DFT results

In experiments on BN (P-6m2), the optical gap is 6.04 eV (deep-UV cryogenic micro-photoluminescence of the exciton). revTPSS gives BN (space group P-6m2) a theoretical largest gap near E_F of 4.457 eV and a theoretical ε(lowest unoccupied) − ε(highest occupied) of 4.457 eV.
PBE gives LaYO3 (space group P-3m1) a theoretical largest gap near E_F of 3.967 eV and a theoretical ε(lowest unoccupied) − ε(highest occupied) of 3.967 eV.
PBE gives a neutral Cu interstitial in Na2O (space group Fm-3m) (48-atom cell) a theoretical largest gap near E_F of 1.388 eV and a theoretical ε(lowest unoccupied) − ε(highest occupied) of 0.000 eV.
HSE06@PBE predicts that the neutral point defect S(Sn) (site 3 of 4) in Sn₄SSe₇ (space group #6) (24-atom supercell) has a theoretical largest gap near E_F of 1.268 eV and a theoretical ε(lowest unoccupied) − ε(highest occupied) of 1.268 eV.
In experiments on Ta2O5 (phase not stated), the band gap is 4.2 eV (300 K). HSE06@PBE gives Ta₂O₅ (tantalum pentoxide) (space group #65) a theoretical largest gap near E_F of 3.942 eV and a theoretical ε(lowest unoccupied) − ε(highest occupied) of 3.942 eV.
PBE gives the point defect Al(Ge) (next to 2 S and 1 Se) in a sheet of Ge₂SSe (Al doping level: 6.25%) a theoretical largest gap near E_F of 0.387 eV and a theoretical ε(lowest unoccupied) − ε(highest occupied) of 0.000 eV.
LDA gives the point defect Mg(In) (next to 1 As and 3 P) in In₆P₅As (space group #21) (1 out of 12) a theoretical largest gap near E_F of 0.364 eV and a theoretical ε(lowest unoccupied) − ε(highest occupied) of 0.000 eV.
As measured, Cd0.5Zn0.5S0.5Se0.5 (wurtzite, P63mc) has a band gap of 2.45 eV (film, 300 K, optical transmission). PBE predicts that CdZnSSe (space group #8) (with +1.5% equibiaxial strain parallel to (112̄0) in the ordered crystal's frame) has a theoretical largest gap near E_F of 0.785 eV and a theoretical ε(lowest unoccupied) − ε(highest occupied) of 0.785 eV.